| crystal | symmetry | case | experimental value | functional | remark | result |
|---|---|---|---|---|---|---|
| strontium gallium vanadium oxide Sr2GaVO6 | Fm-3m | - | - | TPSS | - | hole mass (harmonic mean over directions) 1.102 m_e |
| ZrO2 (zirconium oxide) | Pca21 | - | ZrO2 (monoclinic, P21/c): smallest direct gap 5.3 eV (electron energy loss spectroscopy) | DFT-PBE | - | calculated smallest direct gap 4.038 eV |
| Cs2ZnSeSO6 | R-3m | -0.5% biaxial strain in the (0001) plane | - | MACE-MPA-0 (machine-learned potential) | - | volume 18 Å³ per atom |
| strontium hafnium titanium oxide Sr2HfTiO6 | Amm2 | -2% biaxial strain in the (001) plane | - | revPBE | doubtful | hole mass (harmonic mean over directions) 1.528 m_e |
| Al5P2As2Sb | R3m | - | - | GFN1-xTB (tight binding) | without LO-TO splitting | highest zone-center phonon 421 cm⁻¹ |
| WTe2 (tungsten telluride) | - | nanosheet, +1% biaxial strain in its plane | - | DFT-PBE | - | calculated band gap 1.1 eV |
| yttrium hafnium titanium oxide Y2HfTiO7 | Cm | - | - | DFT-HSE06 | - | calculated band gap 6.0 eV |
| Ag (elemental silver) | - | - | shear modulus 30.3 GPa (293 K, isotropic aggregate), Young's modulus 81 GPa, C11 120 GPa (fcc, single crystal, 298 K), C12 93.67 GPa (fcc, single crystal, 300 K), C44 46 GPa (single crystal, 300 K) | GFN1-xTB (tight binding) | - | shear modulus (Hill average) 21.96 GPa; Young's modulus (Hill average) 61.86 GPa; elastic constant C11 130.5 GPa; elastic constant C12 103.2 GPa; elastic constant C44 30.20 GPa |
| Pb4SSe2Te | R3m | +1% biaxial strain in the (0001) plane, other dimensions held | - | DFT-PBE | - | energy relative to the unstrained cell 1.862 meV/atom; mean in-plane stress, positive in tension 0.989 GPa |
| TaNb3N4 | Pm | +0.5% uniaxial strain along [010] | - | DFT-PBE | - | density of states within about 0.2 eV of the Fermi level 0.295 states/eV per atom |
| corundum-type rhodium sesquioxide | - | +0.75% biaxial strain in the (10-10) plane | - | MACE-MPA-0+D3(BJ) (machine-learned potential) | - | volume 11 Å³ per atom |
| ordered Ga0.8Al0.2P | R3m | +4.5% shear strain between [11-20] and [1-100] | - | LAK | - | electron effective mass 0.41 electron masses |
| lead tin niobium oxide PbSnNb2O6 | P4/mmm | +0.8% biaxial strain in the (100) plane | - | MACE-MPA-0 (machine-learned potential) | - | volume 14 Å³ per atom |
| Ga4PAs2Sb | Pmm2 | - | - | DFT-PBEsol | - | bulk modulus 68 GPa |
| TaNb3AsP3 | Cm | - | - | CHGNet 0.3.0 (machine-learned potential) | - | volume 17 Å³ per atom |
| ordered Mg0.375Zn0.625O | Imm2 | - | - | DFT (LDA) | - | calculated band gap 1.6 eV |